Simulation summary

With HSE, we obtain for cubic ordered BaZr0.5Ti0.5O3 (Fm-3m) a calculated smallest direct band-gap energy Eg,dir of 3.87 eV and a calculated SOC-corrected band gap of 3.85 eV. Measurements on BaZr0.5Ti0.5O3 (alloy, Pm-3m) find a band gap of 3.3 eV (diffuse reflectance).
Calculations on tetragonal Ga2CuLiS4 (I-4) with HSE06+D3 yield a calculated smallest direct band-gap energy Eg,dir of 3.18 eV, a calculated SOC-corrected band gap of 3.18 eV, a ρ of 3.79 g/cm³ and an E_hull (compound itself excluded from the hull) of 2 meV/atom.
Calculations on rhombohedral ordered PbTe0.5Se0.5 (R-3m) with HSE yield a calculated smallest direct band-gap energy Eg,dir of 0.94 eV. Experimentally, PbTe0.5Se0.5 (alloy, Fm-3m) has a band gap of 0.3 eV (300 K, optical gap).
With HSE, we obtain for SbAs3Te6 (Cm) a calculated smallest direct band-gap energy Eg,dir of 0.74 eV and a calculated SOC-corrected band gap of 0.53 eV.
Calculations on tetragonal lithium calcium germanate (I-42m) with HSE yield a calculated smallest direct band-gap energy Eg,dir of 6.24 eV and a calculated SOC-corrected band gap of 6.17 eV.
With HSE, we obtain for RbNaS (P4/nmm) a calculated smallest direct band-gap energy Eg,dir of 3.45 eV.
With HSE, we obtain for triclinic IrFeSb4C6O6F26 (P1) a calculated smallest direct band-gap energy Eg,dir of 3.15 eV.
With GGA-PBEsol, we obtain for beta-magnesium silicide a calculated smallest direct band-gap energy Eg,dir of 1.87 eV. In the lab, it shows a smallest direct gap of 2.1 eV (fluorite, Γ15 to Γ1 transition, from optical spectra).